crystal	symmetry	system	method	remark	result	measured
B2 ScAg	-	-	PET-OMAD-S (machine-learned potential)	-	longitudinal speed of sound in a polycrystal 4.421 km/s; transverse speed of sound in a polycrystal 2.213 km/s; elastic Debye temperature 275.4 K	-
Zn$_2$Hg$_2$SeS$_2$Te	Pm	-	r2SCAN	-	density 6.509 g/cm³; mean distance to the nearest neighbour 2.472 Å; lattice constant a 6.921 Å; lattice constant b 4.143 Å; lattice constant c 7.141 Å; β of the conventional cell 90.13 °	-
KGaTe2	I-42d	-	PET-OMat-S+D3(BJ) (machine-learned potential)	-	lowest optical phonon at the zone centre (negative if imaginary) 31.81 cm⁻¹	-
MoTiSe$_4$ (molybdenum titanium selenide)	P$\bar{6}$m2	-	r²SCAN+rVV10	-	lowest optical phonon at the zone centre (negative if imaginary) 22.81 cm⁻¹	-
Ta$_2$V$_4$CN$_2$	C2	-	r2SCAN	-	electron-phonon coupling constant λ 0.361; electrons' mean free path at 300 K 4.836 nm	-
Ni3In	I4/mmm	-	HSE06	-	theoretical band gap 0.0 eV	Ni3In (P63/mmc): band gap 0 eV (a metal, no gap)
Ru$_2$NiAl$_3$ intermetallic	Cmmm	-	PBEsol	-	density of states within about 0.2 eV of the Fermi level 0.268 states/eV per atom; Drude plasma energy (mean over directions) 4.846 eV; resistivity times mean free path, ρλ (mean over directions) 15.11 10⁻¹⁶ Ω m²	-
ZrNbGe$_2$Sb$_2$	P4mm	-1% biaxial strain in the (001) plane	r²SCAN+D3(BJ)	-	volume 19 Å³/atom	-
MgPbSn$_2$Te$_4$ (magnesium lead tin telluride)	P2/m	-	PBEsol	-	bulk modulus 47 GPa	-
methane (CH$_4$)	I$\bar{4}$3m	-	r²SCAN+D3(BJ)	doubtful: two programs disagree under rVV10	volume 9 Å³/atom	-
AlAsO4	I-4	on the lattice of AlPO4	HSE06@PBE	-	theoretical smallest direct gap 6.711 eV	-
Cs$_2$BaZn$_2$Se$_4$ (cesium barium zinc selenide)	C2/m	-	r²SCAN+D3(BJ)	doubtful	hole mass (harmonic mean over directions) 1.017 m_e	-
CsAg$_2$Cl$_2$I	P2$_1$/m	-	PBEsol	-	mean electronic relative permittivity 3.690; long-wavelength refractive index (mean over directions) 1.921	-
RbAgH2Cl4	I222	-	r2SCAN	-	electron effective mass 0.48 m_e	-
CsBe$_4$P$_3$ (cesium beryllium phosphide)	P4/mmm	-1% uniaxial strain along [100]	HSE06	-	theoretical band gap 1.4 eV	-
Rb$_2$ZrClI$_4$Br	I4mm	-	B3PW91	doubtful: the cell and its end members may not have kept one structure	energy of mixing from Rb2ZrClBr5 and Rb2ZrClI5 in the I4mm structure -1.141 meV/atom	-
LiLa$_2$AuO$_2$Se$_2$	P$\bar{4}$m2	-	TM	-	volume 19 Å³/atom	-
Ga$_3$Al$_2$P$_3$Sb$_2$	Imm2	-	r²SCAN+D3(BJ)	without LO-TO splitting	highest zone-center phonon 427 cm-1	-
L21 TiCo$_2$Ga	-	+3% biaxial strain in the (001) plane	PBEsol	without LO-TO splitting	highest zone-center phonon 288 cm-1	-
Na$_2$SnZrS$_4$ (sodium tin zirconium sulfide)	P2/m	-	SevenNet-l3i5 (machine-learned potential)	-	formation energy -1.1 eV/atom	-
NbCu intermetallic	Cmcm	-	PBEsol	-	volume 15 Å³/atom	-
cobalt monoboride (CoB)	Pnma	-1.6% biaxial strain in the (001) plane	r²SCAN+rVV10	-	volume 7 Å³/atom	unstrained CoB (Pnma): volume 7.86 Å³/atom (diffraction)
BaCdAu2Ga	I-4m2	-	r2SCAN	-	formation energy -0.6 eV/atom	-
Sc$_2$MnAuC (scandium manganese gold carbide)	P4/mmm	at 6 GPa	HSE06	not the ground state	volume 16 Å³/atom	-
Mg$_2$ZnCdIn$_2$ intermetallic	P$\bar{4}$m2	-	r²SCAN+D4	-	theoretical band gap 0.0 eV	-
ScSbO$_4$	C2/m	-	PBEsol	-	formation energy -2.3 eV/atom	-
LaZrZn$_2$Sb$_2$ (lanthanum zirconium zinc antimonide)	P$\bar{3}$m1	-	SevenNet-0 (machine-learned potential)	-	lowest optical phonon at the zone centre (negative if imaginary) 61.97 cm⁻¹	-
ordered Ga$_{0.5}$Al$_{0.5}$N	R$\bar{3}$m	+2.25% uniaxial strain along [0001]	r2SCAN	-	lattice constant a 2.914 Å; lattice constant c 29.30 Å; density 5.767 g/cm³; mean distance to the nearest neighbour 2.068 Å; shortest distance from Al to its first shell of neighbours 2.046 Å; longest distance from Al to its first shell of neighbours 2.058 Å	-
In$_3$PAs$_2$	Imm2	-	r2SCAN	-	formation energy -0.4 eV/atom	-
GdGa$_3$O$_6$ (gadolinium gallium oxide)	R3	-1.2% uniaxial strain along [0001]	HSE06	-	volume 11 Å³/atom	-
RbCaCO$_3$F	P$\bar{6}$m2	-	HSE06	-	theoretical smallest direct gap 6.138 eV	-
Ta$_2$TiN$_3$ (tantalum titanium nitride)	P$\bar{6}$2c	-	HISS+SOC	-	theoretical band gap 0.0 eV	-